DFT results

RPBE run on Ru2CoAgAl4 (R-3m) finished: calculated E_gap = 0.00 eV
DFT-PBE run on In2ScGa2AlN6 (Cm), +0.5% uniaxial strain along [001] finished: calculated E_gap = 1.33 eV
HSE06@PBE run on cesium oxide (Cs2O) (R-3m, rhombohedral), (0001) plane strained biaxially by -1% finished: calculated E_gap = 1.85 eV [observed: unstrained Cs2O (R-3m): band gap 1.65 eV (powder, 4.2 K, optical absorption)]
GW (G0W0 from PBE) run on AlGaN2 (P3m1, trigonal), (0001) plane strained biaxially by +3% finished: calculated E_gap = 3.74 eV
HSE06@PBE run on GaInN2 (R3m, rhombohedral), uniaxially strained by +0.5% along [0001] finished: calculated E_gap = 1.16 eV [observed: In0.5Ga0.5N (alloy, wurtzite, P63mc): band gap 1.75 eV (film, 295 K, optical absorption)]
hybrid DFT (HSE06) run on Ge2O6TiZr (Pmm2, orthorhombic) finished: calculated E_gap = 2.48 eV
revPBE run on IrNiSi (F-43m) finished: calculated E_gap = 0.00 eV
DFT (LDA) run on CSi7 (Amm2, orthorhombic), (001) plane strained biaxially by -2.4% finished: calculated E_gap = 0.00 eV
PW91 run on Zn2SeTe (P3m1) finished: calculated E_gap = 0.42 eV [observed: ZnSe0.5Te0.5 (alloy, F-43m): band gap 2.12 eV]
HSE06+D3(BJ) run on O10Sn3Ti2 (Cmmm, orthorhombic), shear strain of +4.5% between the [001] and [010] directions finished: calculated E_gap = 3.31 eV
DFT-PBE run on As2Ga3P (P3m1, trigonal), (0001) plane strained biaxially by +1.5% finished: calculated E_gap = 0.36 eV
HSE06@PBE run on Mg3O4Zn (P4/mmm, tetragonal) finished: calculated E_gap = 4.79 eV
DFT-PBEsol run on WO3 (P-421m), at 8 GPa finished: calculated E_gap = 1.14 eV [observed: WO3 (P21/c): band gap 2.7 eV (n-type)]
HSE06@PBE run on MgZnO2 (P3m1), +2.4% uniaxial strain along [0001] finished: calculated E_gap = 3.39 eV [observed: MgZnO2 (alloy, P63mc): band gap 4.5 eV (film)]
hybrid DFT (HSE06) run on Hg2SeTe (P-4m2, tetragonal), cell parameters taken from Cd2SeTe finished: calculated E_gap = 0.00 eV
HSE06@PBE run on Cd2Mg2Se3Te (Cm, monoclinic), biaxially strained by +2.4% in the (001) plane, cell otherwise fixed finished: calculated E_gap = 1.64 eV